Computed values

[hybrid DFT (HSE06)] SnSe2 (Fd-3m): calculated least direct gap = 1.16 eV, calculated band gap with spin-orbit coupling = 0.92 eV [experiment: SnSe2 (CdI2 type, P-3m1): smallest direct gap = 1.97 eV (single crystal, 77 K, allowed direct transitions, optical absorption edge); SnSe2 (P-3m1): band gap = 1.2 eV (300 K, optical absorption)]
[hybrid DFT (HSE06)] Zn3Ga10Ge3P16 (P-43n): calculated least direct gap = 2.24 eV, calculated band gap with spin-orbit coupling = 2.12 eV
[DFT (r2SCAN)] Zn4MgS5 (P2_1, no. 4): calculated least direct gap = 2.81 eV
[hybrid DFT (HSE06)] elpasolite LaNaCs2I6: calculated least direct gap = 4.30 eV, density = 3.95 g/cm³, energy above competing phases = 17 meV/atom [experiment: LaNaCs2I6 (elpasolite): density = 4.2 g/cm³ (approximate value, Ce-doped)]
[r²SCAN+U] Ga2NiO4 (P2_1/m, no. 11): calculated least direct gap = 2.08 eV [experiment: Ga2NiO4 (alloy, Fd-3m): band gap = 3.8 eV (film, spectroscopic ellipsometry)]
[hybrid DFT (HSE06)] W3HgBi4O16 (Cc, no. 9): calculated least direct gap = 3.43 eV
[hybrid DFT (HSE06)] Ta2Ti2Ba3O12 (Pn-3m, no. 224): calculated least direct gap = 3.39 eV, density = 6.97 g/cm³, energy above competing phases = 57 meV/atom
[hybrid DFT (HSE06)] AgCuZnSiS4 (I-4): calculated least direct gap = 2.88 eV, calculated band gap with spin-orbit coupling = 2.78 eV, density = 4.14 g/cm³, energy above competing phases = 25 meV/atom
[hybrid DFT (HSE06)] TaNaN2 (Pna2_1, no. 33): calculated least direct gap = 4.09 eV
[DFT (r2SCAN)] U2V2O11 (P21/c): calculated least direct gap = 2.48 eV
[hybrid DFT (HSE06)] Th2La2O7 (Fd-3m, no. 227): calculated least direct gap = 3.53 eV
[hybrid DFT (HSE06)] SiSe2 (P2_1/c, no. 14): calculated least direct gap = 3.09 eV, calculated band gap with spin-orbit coupling = 3.07 eV [experiment: SiSe2 (phase not stated): band gap = 2.4 eV]